compound & space group & case & functional & result & experimental value \\
\hline
CaRu$_{2}$BGe$_{2}$ & P4/mmm, #123 & - & DFT (PBEsol) & density of states within about 0.2 eV of the Fermi level 0.361 states/eV per atom; shear modulus (Hill average) 85.96 GPa; Young's modulus (Hill average) 216.1 GPa; elastic constant C11 352.9 GPa; elastic constant C12 92.56 GPa; elastic constant C13 56.10 GPa & - \\
BeCd$_{2}$O$_{3}$ & Imm2, #44 & - & hybrid DFT (HSE06) & energy of formation -1.49 eV/atom & - \\
TaNi$_{2}$Ga & P4/mmm, #123 & - & PET-OMat-S (machine-learned potential) & volume 13.3 Å³/atom & TaNi2Ga (Fm-3m): volume = 13.05 Å³/atom (diffraction) \\
MgCu$_{2}$SiS$_{4}$ & Pmn2$_{1}$, #31 & +1.5% biaxial strain in the (001) plane & r2SCAN+D4 & computed band gap 2.11 eV & unstrained MgCu2SiS4 (orthorhombic, Pmn21): band gap = 3.2 eV \\
IrNiCu$_{2}$ & Pmm2, #25 & - & hybrid DFT (HSE06) & computed band gap 0.00 eV & - \\
CsVS2 & C2/c & - & DFT (PBEsol) & shortest distance from S to its first shell of neighbours 2.220 Å; longest distance from S to its first shell of neighbours 2.223 Å & - \\
Pt$_{3}$In$_{2}$S$_{2}$ & R$\bar{3}$m, #166 & - & r2SCAN+D3(BJ) & energy of formation -0.51 eV/atom & - \\
MoPt$_{2}$ & Immm, #71 & -1.5% uniaxial strain along [100], other dimensions held & PET-OMat-S (machine-learned potential) & lowest optical phonon at the zone centre (negative if imaginary) 102.7 cm⁻¹ & - \\